Mg₃Hf₂Ta₂N₈ in C2/m, no. 12 by HSE => volume per atom 11.6 Å³/atom
cubic strontium titanate by r²SCAN+rVV10 => volume per atom 11.8 Å³/atom [measured: volume = 11.85 Å³/atom (diffraction)]
Mg₂Rh₂Hg in Cmcm, no. 63 by r²SCAN => volume per atom 16.1 Å³/atom
copper(I) iodide in Pnma, no. 62 by HSE06+D3 => volume per atom 25.0 Å³/atom [measured: CuI (F-43m): volume = 29.08 Å³/atom (diffraction)]
La2FeInO6 in P21/c by HSE => volume per atom 13.1 Å³/atom
Y₂AlIrW₂O₁₂ in P2₁, no. 4 by r²SCAN => volume per atom 11.4 Å³/atom
Cs₂SrPbF₆ in Cmcm, no. 63, non-spin-polarized by HSE => volume per atom 23.4 Å³/atom
KAcMnWO₆ in Pc, no. 7 by HSE => volume per atom 13.2 Å³/atom